When the Ni-Pd-Sn compound NiPdSn [I4/mmm, no. 139] is calculated with MACE-MPA-0 (machine-learned potential) (remark: without LO-TO splitting), the highest phonon wavenumber at q = 0 (without LO–TO splitting) is 197 cm^-1. We ran LDA on barium disulfide [I4/mcm, no. 140] and found that its volume per atom is 25.9 Å³ per atom. Experiment gives BaS2 (C2/c) a volume of 29.04 Å³/atom (diffraction). We ran DD-r2SCANH on Ca$_{2}$AgO$_{6}$I [R3, no. 146] (+1.5% uniaxial strain along [1-100]) and found that its calculated band gap is 4.06 eV. We ran HSE06 on francium sodium gallium fluoride (Fr$_{2}$NaGaF$_{6}$) [Fm-3m, no. 225] and found that its mass density is 6.136 g/cm^3, its mean nearest-neighbour distance is 2.232 Å, its lattice parameter along the a axis is 8.907 Å and its Ga-site bond length averaged over the 6 nearest neighbours is 1.924 Å. We ran LDA on MoGeO$_{2}$ [C2/m, no. 12] (-2% biaxial strain in the (010) plane) and found that its density of states N(E) averaged over approximately E$_{F}$ ± 0.2 eV is 0.340 states/eV per atom, its average Fermi velocity is 6.154 10⁵ m/s and its average in-plane stress (σ$_{xx}$ + σ$_{yy}$)/2 (tensile > 0) is -7.760 GPa. When MnP-type platinum monosilicide (+1% uniaxial strain along [001]) is calculated with r²SCAN, the distance from Si to its farthest first-shell neighbor is 2.858 Å and the average transverse strain is -0.331 %. When the Al-Nb compound AlNb$_{4}$ [C2/m, no. 12] is calculated with HSEsol, the volume per atom is 17.1 Å³ per atom. When Cd4SSeTe2 [R3m] (+1% biaxial strain in the (0001) plane, other dimensions held) is calculated with DSH+SOC, the calculated band gap is 0.92 eV. When the Zr-Rh-Cu compound ZrRh$_{2}$Cu [P4/mmm, no. 123] is calculated with PET-OMat-S (machine-learned potential), the compression modulus is 176 GPa. We ran r²SCAN on the Hf-Pd compound HfPd [Cmcm, no. 63] and found that its formation energy is -0.69 eV atom⁻¹. Experimentally, it has a formation enthalpy of -134.8 kJ/mol (high-temperature mixing calorimetry at 1400 K). We ran WC on the Mg-Y-Cd compound MgY$_{2}$Cd [P4mm, no. 99] and found that its calculated band gap is 0.00 eV. When Pd$_{5}$GeSi$_{4}$ [P4/mmm, no. 123] is calculated with GGA-PBEsol, the frequency of the lowest Γ-point optical mode (negative values denote imaginary frequencies) is 23.29 cm^-1. We ran GGA-PBEsol on cesium rubidium gallium oxide (CsRbGa$_{2}$O$_{4}$) [I-4, no. 82] and found that its elastic modulus C$_{33}$ is 71.66 GPa, its elastic modulus C$_{44}$ is 30.68 GPa, its ν$_{H}$ is 0.329, its longitudinal wave velocity of the polycrystalline aggregate is 4.494 km/s, its speed of sound (shear waves, polycrystal) is 2.271 km/s and its Debye temperature Θ$_{D}$ from the average sound velocity is 295.9 K. When Ba$_{2}$La$_{2}$Cu$_{2}$S$_{4}$TeSe [Amm2, no. 38] is calculated with HSE06 (remark: doubtful: the cell and its end members may not have kept one structure), the excess enthalpy over a mechanical mixture of Cmcm BaLaCuS$_{2}$Se and Cmcm BaLaCuS$_{2}$Te is 5.220 meV per atom. We ran r2SCAN+SOC on yttrium zinc silicide (Y$_{2}$ZnSi) [Amm2, no. 38] and found that its density of states N(E) averaged over approximately E$_{F}$ ± 0.2 eV is 0.846 states/eV per atom and its average Fermi velocity is 2.542 10⁵ m/s. When the Ta-Cu-Al compound TaCuAl$_{2}$ [P4/mmm, no. 123] is calculated with LDA+SOC, the density of states N(E) averaged over approximately E$_{F}$ ± 0.2 eV is 0.263 states/eV per atom and the average Fermi velocity is 6.198 10⁵ m/s. When silver manganese indium telluride (AgMn$_{2}$InTe$_{4}$) [I-42m, no. 121] (+0.75% biaxial strain in the (001) plane) is calculated with HSE06, the frequency of the lowest Γ-point optical mode (negative values denote imaginary frequencies) is 39.85 cm^-1. When mercury lead tin telluride (HgPbSn$_{2}$Te$_{4}$) [P2/m, no. 10] is calculated with r²SCAN, the volume per atom is 31.9 Å³ per atom. When D03 triiron silicide (-2.4% uniaxial strain along [001]) is calculated with HSE06, the density of states N(E) averaged over approximately E$_{F}$ ± 0.2 eV is 0.279 states/eV per atom, the electron spin polarization in an energy window around E$_{F}$ is -15.28 %, the largest local magnetic moment (spin contribution) is 2.957 Bohr magnetons, the strain-induced change in total energy is -38.14 meV per atom and the uniaxial stress σ (positive in tension) is 9.744 GPa. When unstrained Fe3Si (Fm-3m) is measured, the ordered moment is 2.2 μB (for Fe). When zinc antimonide (ZnSb$_{2}$) [Immm, no. 71] is calculated with LDA (remark: doubtful: it includes the strain energy of another functional's geometry), the formation energy is 0.21 eV atom⁻¹. We ran PET-OMat-S (machine-learned potential) on the Pt-Co-Pd compound PtCo$_{2}$Pd [P4mm, no. 99] and found that its frequency of the lowest Γ-point optical mode (negative values denote imaginary frequencies) is 97.81 cm^-1. We ran AM05 on magnesium mercury selenide (MgHgSe$_{2}$) [Pmn2$_{1}$, no. 31] and found that its frequency of the lowest Γ-point optical mode (negative values denote imaginary frequencies) is 24.05 cm^-1. We ran SOGGA on tin lead silicide (SnPb$_{5}$Si$_{2}$) [I-4, no. 82] (remark: doubtful: it includes the strain energy of another functional's geometry) and found that its formation energy is 0.40 eV atom⁻¹. We ran HSE06 on the Y-Rh-Pt-Pd compound YRhPtPd [Pmmm, no. 47] and found that its density of states N(E) averaged over approximately E$_{F}$ ± 0.2 eV is 0.806 states/eV per atom, its average Fermi velocity is 4.157 10⁵ m/s, its isotropic shear modulus μ (Hill approximation) is 67.82 GPa, its E$_{VRH}$ is 178.5 GPa, its ν$_{H}$ is 0.316 and its longitudinal wave velocity of the polycrystalline aggregate is 4.540 km/s.